Calculated properties

Crystal & Symmetry & System & Functional & Remark & Magnetization M [μB per atom] & experiment \\
\hline
Fe3Pt12Al & P4/mmm & +2.25% biaxial strain in the (001) plane, other dimensions held & r²SCAN & - & 0.3 & - \\
MnFe2Pd2Ni7 & Pmm2 & +3% biaxial strain in the (001) plane, other dimensions held & GGA-PBEsol & - & 1.2 & - \\
D023 Pd3Mn & - & (001)-plane biaxial strain: -3% & GGA-PBEsol & - & 1.1 & - \\
AlCu2Eu & R-3m & - & GGA-PBEsol & - & 1.8 & - \\
Gd3O & P6322 & - & GGA-PBEsol & - & 5.7 & - \\
NiCd2O3 & P-3m1 & UUDD spin arrangement & MS-PBEl & - & 0.0 & - \\
AlFe3B4 & Pmmm & - & r²SCAN & - & 0.5 & - \\
Co6RhRu & Pmm2 & - & WC & - & 1.1 & - \\
AlGd3P3 & Cmce & - & PBE+U & - & 3.1 & - \\
Ga6Zn6Cr & C2/m & - & DFT-LDA & - & 0.2 & - \\
VAu4 & C2/m & +3.6% shear strain between [010] and [100] & AM05 & - & 0.0 & unstrained VAu4 (I4/m): saturation moment per atom = 0.2013 μB (pulsed-field magnetization) \\
FeZn12 & Im-3 & - & HSE12s & - & 0.2 & - \\
Co6RhNi & Pmm2 & - & MGGAC & - & 1.5 & - \\
CoIrTi2 & R-3m & - & r²SCAN & - & 0.0 & - \\
Ti2PtAl3 & P63/mmc & +3% biaxial strain in the (0001) plane & WC & doubtful & 0.2 & - \\
Ga2ZnCo9 & P4/mmm & lattice fixed to that of Cu9ZnGa2 & LDA (VWN) & - & 1.1 & - \\